HfRhAs (F4̄3m), on the lattice of TiRhAs by M08-HX => calculated electronic band gap 3.56 eV
Li₂Cu (P4/mmm) by r2SCAN meta-GGA => calculated electronic band gap 0.00 eV
PtAlSn (F4̄3m) by HSE06 hybrid DFT => calculated electronic band gap 0.00 eV
TiAg2Al (Fm-3m) by HSE06 hybrid DFT => calculated electronic band gap 0.00 eV
Ti₃VW₂Rh₃Ga₃ (Imm2) by HSE06 hybrid DFT (remark: not the ground state) => calculated electronic band gap 0.00 eV
Fr₆Se₂IBr (P6̄m2) by HSE06 hybrid DFT => calculated electronic band gap 2.10 eV
Gd6As2PSb3 (C2/m) by HSE06 hybrid DFT => calculated electronic band gap 0.00 eV
Ba₂Nb₂O₇ (C2/m), -1.5% uniaxial strain along [010] by HSE06 hybrid DFT => calculated electronic band gap 5.82 eV
LaGaSe2 (P21), at 2 GPa by HSE06 hybrid DFT => calculated electronic band gap 1.03 eV
Ag₂ZnTiS₃Te (Cm) by r2SCAN meta-GGA => calculated electronic band gap 0.60 eV
Hf2ZrTi3Nb3Ga3 (Cmm2) by HSE06 hybrid DFT => calculated electronic band gap 0.00 eV
rhombohedral LAO (R3̄c), +2.4% uniaxial strain along [1-100], other dimensions held by DFT (PBEsol) => calculated electronic band gap 3.76 eV [experimental value: unstrained LaAlO3 (R-3c): band gap = 5.6 eV (single crystal, optical measurement)]
rutile-type iridium dioxide, -1% uniaxial strain along [100] by WC => calculated electronic band gap 0.00 eV [experimental value: unstrained IrO2 (rutile, P42/mnm): band gap = 0 eV (metallic, no gap)]
Rb₂HfI₆ (R3̄) by DFT (PBEsol) => calculated electronic band gap 2.12 eV
Cu₂ZnGeTe₄ (I4̄) by r²SCAN+D3(BJ) (remark: doubtful: the gap is so narrow that the bands may be crossed or inverted) => calculated electronic band gap 0.06 eV
Ba₂MoCuN (P4/mmm) by DFT (PBEsol) => calculated electronic band gap 0.00 eV